DFT results

1. hexagonal Zr2NiAs2 (P63/mmc, no. 194): r2SCAN+rVV10 V/N 17 Å³ per atom
2. tetragonal Al2CS (I-42d, no. 122): r2SCANh formation enthalpy -0.7 eV atom⁻¹
3. triclinic Fe7Al12 (P-1, no. 2): r2SCAN calculated density 4.61 g/cc, decomposition energy (negative if stable) 26 meV atom⁻¹, cohesion energy 4.22 eV atom⁻¹, density of states at the Fermi level 0.38 per eV per atom
4. orthorhombic MoIr2 (Cmcm, no. 63), (311)-oriented surface: r2SCAN E_vac − EF 5.0 eV
5. HeSc32N32 (P-43m), no spin: r2SCAN V/N 11 Å³ per atom
6. orthorhombic LaGaOS2 (Pbcm, no. 57): HSE06 computed E_gap 3.0 eV; vs experiment: band gap 3.0 eV (diffuse reflectance)
7. alpha-Ti (P63/mmc), dilute Hf solute: r2SCAN ΔH_sol(Hf on Ti site) 0.16 eV, solution energy of Hf on the Ti site at saturation 0.21 eV, volume change per Hf atom substituting for Ti 5.2 Å3, solute–vacancy binding energy of Hf substituting for Ti 0.09 eV
8. K2U2O7 (P21/c): r2SCAN total magnetic moment per atom 0.0 Bohr magnetons per atom
9. rutile (titanium(IV) oxide), temperature: 300: Boltzmann equation in r2SCAN average relative linewidth ⟨Γ/ω⟩ at 300 K from the r2SCAN phonon Boltzmann equation 19.40 %
10. NbIrSi (Pnma), (112) surface: r2SCAN specific surface energy 2.4 J/m²
11. LiSr2Ge2 (C2/m): r2SCAN bulk elastic modulus 37 GPa
12. cubic ZnBe3Se4 (P-43m, no. 215), As(Se) defect: r2SCAN, against HSE06's band edges energy of the defect's acceptor level (E_VBM = 0) 1.26 eV, depth ΔE of the deepest defect level from the closer of Ec and Ev 1.26 eV
13. orthorhombic TaOsB (Pmma, no. 51), (311)-oriented surface: r2SCAN+rVV10 E_vac − EF 4.9 eV
14. tetragonal La11Au12Bi16Sb (P-4, no. 81): PBEsol formation enthalpy -0.8 eV atom⁻¹
15. monoclinic Co(C5H3ON4)(N3)·H2O (P21/c, no. 14): HSE06 computed E_gap 3.3 eV
16. hexagonal Ti2InN (P63/mmc, no. 194): r2SCAN elongation of the equilibrium crystal shape 1.26, Wulff shape flatness 1, surface area fraction of the dominant form on the equilibrium crystal shape 42.8 %, surface energy weighted by Wulff facet area fractions 1.64 J/m², E_f of a 5 nm nanoparticle -1.020 eV atom⁻¹, ECS sphericity 0.92